{"compound": "ordered Ba0.25Sr0.75NiSi", "space_group": "I4mm, #107", "system": "(100) in-plane biaxial strain of +1.5%", "method": "HSE", "mean atomic volume [Å3/atom]": 25.1}
{"compound": "Ba3AlO4F", "space_group": "I4/mcm, #140", "method": "r²SCAN+D3(BJ)-ATM", "static dielectric constant": 19.9}
{"compound": "MgHg2S3", "space_group": "Cc, #9", "system": "uniaxially strained by +3.6% along [010], zero transverse strain", "method": "MACE-MPA-0 (machine-learned potential)", "energy difference ΔE with respect to the unstrained lattice [meV/atom]": 7.923, "uniaxial stress σ (positive in tension) [GPa]": 2.681}
{"compound": "ordered Ta3Te1.5S0.5", "space_group": "Amm2, #38", "method": "vdW-DF3-opt2", "calculated energy gap [eV]": 0.00}
{"compound": "Y3AlSb4", "space_group": "R3m, #160", "method": "SevenNet-0 (machine-learned potential)", "bulk modulus [GPa]": 38}
{"compound": "IrCuAl2", "space_group": "Fm-3m, #225", "method": "WC", "DOS near EF (about ±0.2 eV) [states/eV per atom]": 0.359, "Fermi-surface average of vF [10⁵ m/s]": 8.225}
{"compound": "SrTiSi2O7", "space_group": "Cmcm, #63", "method": "HISS", "calculated energy gap [eV]": 6.86}
{"compound": "Ba2LiO2Br", "space_group": "R-3m, #166", "method": "GGA-PBEsol", "static dielectric constant": 8.9}
{"compound": "ilmenite-type ZnTiO3", "method": "GGA-PBEsol", "remark": "without LO-TO splitting", "highest optical phonon frequency at Γ [cm^-1]": 688}
{"compound": "Ca2Nb2O7", "space_group": "C2/m, #12", "method": "DFT-LDA", "remark": "doubtful: it includes the strain energy of another functional's geometry", "formation energy from the elements [eV per atom]": -3.23, "observed": "Ca2Nb2O7 (P21): formation enthalpy -3346 kJ/mol (298.15 K)"}
{"compound": "GaAl3BAs5", "space_group": "R3m, #160", "system": "at the lattice parameters of InAl3BAs5", "method": "evGW@r²SCAN", "calculated Eg^dir [eV]": 1.086}
{"compound": "MgInGaTe2S2", "space_group": "P1, #1", "method": "r²SCAN", "static dielectric constant": 9.5}